First-principles data

DFT (r2SCAN) gives NaNO2 in Imm2 a volume of 12.8 Å³/atom. When it is measured, the volume is 13.92 Å³/atom (diffraction).

DFT (LDA) gives KCs₃Se₆ in Cm a volume of 32.1 Å³/atom.